Simulation summary

formula & symmetry & case & expt. & functional & remark & total magnetic moment per atom [μB per atom] \\
\hline
lanthanum manganese germanide LaMnGe & Pmmn, #59 & spins 90° spiral & - & HISS & - & 0.0 \\
TiBrI$_{2}$ & Ama2, #40 & +3% uniaxial strain along [010], other dimensions held & - & LDA & doubtful: the k-mesh, or the interpolation on it, may be too coarse & 0.1 \\
intermetallic Co$_{4}$CuIn & F$\bar{4}$3m, #216 & spins parallel & - & LDA & - & 1.0 \\
Fe3Cu5 & P2/m & - & - & HSE06 & - & 0.0 \\
intermetallic Ti$_{5}$Co$_{4}$Al & P4/mmm, #123 & -3% biaxial strain in the (110) plane, other dimensions held & - & WC & doubtful & 0.2 \\
copper nickel tin oxide Cu$_{2}$NiSnO$_{4}$ & P2/m, #10 & spins parallel & - & AM05+U & - & 0.2 \\
C14H24N2NiO15P4 & C2/c & at 4 GPa & - & mBEEF & - & 0.0 \\
RaCrS2 & P4/nmm & +3% biaxial strain in the (001) plane & - & LDA & - & 1.0 \\
C14H12CoN2O10 & P-1 & at 2 GPa & - & HSE06 & - & 0.1 \\
DyPtSb & I-4m2 & +1% uniaxial strain along [001] & - & PBEsol & - & 0.0 \\
intermetallic Ir$_{3}$Co$_{4}$Rh & P4mm, #99 & - & - & optB88-vdW & - & 0.8 \\
iron palladium & Pm$\bar{3}$m, #221 & - & Fe0.5Pd0.5 (alloy, Fm-3m): saturation moment per atom 1.586 μB & PBEsol & not the ground state & 1.7 \\
ZrRuMnAl & F-43m & -0.8% uniaxial strain along [001] & - & r2SCAN & - & 0.9 \\
intermetallic Fe$_{2}$In$_{3}$ & P$\bar{3}$m1, #164 & - & - & HSE06 & - & 1.0 \\
scandium manganese silicide ScMnSi & Pnma, #62 & - & - & PBEsol & - & 0.0 \\
chromium platinum nickel phosphide CrPt$_{4}$NiP & P4/mmm, #123 & - & - & AM05 & - & 0.4 \\
Cs$_{2}$ReF$_{2}$I$_{4}$ & I4/mmm, #139 & - & - & BEEF-vdW & - & 0.3 \\
L10 NiMn & P4/mmm & on the lattice of RuMn & - & PBEsol & - & 0.0 \\
hafnium cobalt nitride Hf$_{2}$CoN$_{2}$ & I4/mmm, #139 & - & - & PBEsol+SOC & doubtful & 0.0 \\
strontium iridium oxide SrIr$_{2}$O$_{6}$ & P$\bar{3}$1m, #162 & +2.25% uniaxial strain along [0001] & - & r2SCAN & - & 0.2 \\
intermetallic CoNi$_{2}$Ga & P4/mmm, #123 & - & - & r2SCAN & - & 0.5 \\
intermetallic TiPt$_{2}$Al$_{4}$ & R$\bar{3}$m, #166 & -1.5% biaxial strain in the (11-20) plane & - & r2SCAN & - & 0.1 \\
intermetallic CoCuAuNi$_{2}$ & P4mm, #99 & -1.6% biaxial strain in the (001) plane & - & HISS & - & 0.7 \\
intermetallic Pt$_{4}$Co$_{4}$Ga & I4/mmm, #139 & - & - & r2SCAN & - & 1.0 \\